First-principles data

FeB-type TiSi [Pnma], +1% uniaxial strain along [001]; PBE (remark: without LO-TO splitting); highest zone-center phonon 446 cm⁻¹
SeTaTe, isolated sheet, on the lattice of MoTeSe; r2SCAN (remark: without LO-TO splitting); highest zone-center phonon 253 cm⁻¹
Au₂Br₂ClNa [P3m1, no. 156], at 1 GPa; PBE (remark: without LO-TO splitting); highest zone-center phonon 158 cm⁻¹
CoFeMnPd [P4mm, no. 99]; MACE-MPA-0 (machine-learned potential) (remark: without LO-TO splitting); highest zone-center phonon 216 cm⁻¹
scandium niobate [Cmmm, no. 65]; PBE (remark: without LO-TO splitting); highest zone-center phonon 773 cm⁻¹
cubic SrTiO3 [Pm-3m], -2% uniaxial strain along [110]; PBEsol (remark: without LO-TO splitting); highest zone-center phonon 562 cm⁻¹; vs experiment: unstrained SrTiO3 (cubic perovskite, Pm-3m): highest zone-centre phonon 544 cm⁻¹ (single crystal, 300 K, infrared ellipsometry)
B₂Os₂Th [Fddd, no. 70], +0.5% biaxial strain in the (010) plane; r2SCAN (remark: without LO-TO splitting); highest zone-center phonon 791 cm⁻¹
BiC₃InN₆ [R3c, no. 161]; PBEsol (remark: without LO-TO splitting); highest zone-center phonon 2195 cm⁻¹